DFT results

## Ti3MnFe2 (space group P4/mmm, tetragonal), P = 2 GPa
r²SCAN results
volume: 12.8 Å³/atom

## Sr2Ga3Ge (space group Pmm2, orthorhombic), keeping the Sr2Al3Ge lattice
AM05 results
electronic DOS in a window of about ±0.2 eV centered on the Fermi energy: 0.350 states/eV per atom

## CuAu-ordered CuInS2 (space group P-4m2), +1% biaxial strain in the (001) plane, other dimensions held
GGA-PBEsol results
min. optical phonon freq. at Γ (imag. as negative): 67.45 cm^-1

## Ba3NiO4 (space group I4/mmm, tetragonal), keeping the Ba3PtO4 lattice
GGA-PBEsol results
min. optical phonon freq. at Γ (imag. as negative): 34.38 cm^-1

## AgGaTe2 (space group I-42d)
PET-OMAD-S+D3(BJ) (machine-learned potential) results
min. optical phonon freq. at Γ (imag. as negative): 27.57 cm^-1

## TaNb5 (space group Cmmm, orthorhombic), keeping the TaMo5 lattice
HISS results
electronic DOS in a window of about ±0.2 eV centered on the Fermi energy: 1.015 states/eV per atom

## gamma-GaSe, uniaxially strained by +2.4% along [1-100], zero transverse strain
HSE06+D3 results
remark: doubtful: two programs disagree under rev-vdW-DF2
theoretical Eg: 1.63 eV
experiment: unstrained GaSe (R3m): band gap = 2.0 eV

## W2MoS5Te (space group Cm, monoclinic)
r²SCAN+D3(BJ) results
lattice constant a: 15.96 angstrom
b-axis length: 3.233 angstrom
lattice constant c: 7.518 angstrom
mass per unit volume: 7.096 g/cm³
average nearest-neighbor distance: 2.433 angstrom
cell angle beta (conventional cell): 114.9 °

## layered perovskite K2ZnF4
HSE06+BSE results
electron–hole binding energy of the lowest direct excitonic state: 2.038 eV
lowest optically allowed excitonic transition energy: 6.667 eV
real part of the complex refractive index at 589 nm with excitonic effects: 1.518

## Ga2Al2P3Sb (space group Cmm2, orthorhombic)
LDA results
longitudinal wave velocity of the polycrystalline aggregate: 5.981 km s⁻¹
transverse elastic wave velocity in the polycrystal: 3.432 km s⁻¹
θD from elastic constants: 406.7 K

## Sc3GaN (space group Pm-3m, cubic)
r²SCAN results
volume: 16.7 Å³/atom

## LaNi2In (space group R-3m)
r²SCAN results
ab-plane ρ × λ: 9.858 10⁻¹⁶ Ω m²
ρλ along the c-axis: 23.60 10⁻¹⁶ Ω m²